Calculated properties

PdTi₄Zn in No. 123 by r2SCAN meta-GGA -> enthalpy of formation -0.32 eV per atom
GeO₂₀Sb₁₂ in No. 197 by r2SCAN meta-GGA -> total magnetic moment per atom 0.00 μ_B/atom
Ag₂GeHgS₃Te in No. 8 by HSE06 hybrid DFT -> calculated electronic band gap 0.83 eV
zircon-type O₄TbV by r2SCAN meta-GGA -> density 5.65 g/cm^3, formation energy ΔEcp relative to the most competing phases -211 meV per atom
BCr in No. 63 by r2SCAN meta-GGA -> volume 8.3 Å3/atom [experimental value: volume = 8.50 Å³/atom (diffraction)]
AuLa₂(0 0 1) in No. 62 by r2SCAN meta-GGA -> work function φ 2.58 eV
In₂PdSr(1 1 0) in No. 63 by the study of adsorption in the RPA (on RPBE's orbitals and structures) -> ΔE_RPA(top − best non-top site) for CO 0.13 eV
perovskite BaS₃Zr in No. 62 by HSE06 hybrid DFT -> calculated smallest valence-to-conduction band separation at the same k-point 1.80 eV, calculated fundamental gap including spin–orbit effects 1.75 eV [experimental value: band gap = 1.81 eV (distorted perovskite, ceramic, 300 K, photoluminescence), band gap = 1.85 eV (distorted perovskite, ceramic, optical measurement)]
layered antiperovskite Br₃Li₇O₂ in No. 139, neutral vacancy on the Li sublattice, μ_Li at the Li-rich limit by r2SCAN meta-GGA -> E_form 3.74 eV
Cd₄Pd(4 1 1) in No. 229 by r2SCAN meta-GGA -> surface energy γ 0.77 J/m2
Ti4N5 in I4/m, (100) surface by r2SCAN+rVV10 -> work function φ 4.33 eV
Ti2VO5 in C2/c by r2SCAN+U -> enthalpy of formation -3.04 eV per atom
Se₅Th₂ in No. 60, Th-site Cr by r2SCAN, against HSE06's band edges -> depth of the defect's deepest level from the nearer band edge 0.52 eV
BaIn4 in I4/mmm by r2SCAN meta-GGA -> volume 30.3 Å3/atom
BeS₄Zn₃ in No. 121 by r2SCAN meta-GGA -> volume 18.2 Å3/atom
LaBiOSe2 in P4/nmm by optB86b-vdW -> density 6.93 g/cm^3, formation energy ΔEcp relative to the most competing phases 7 meV per atom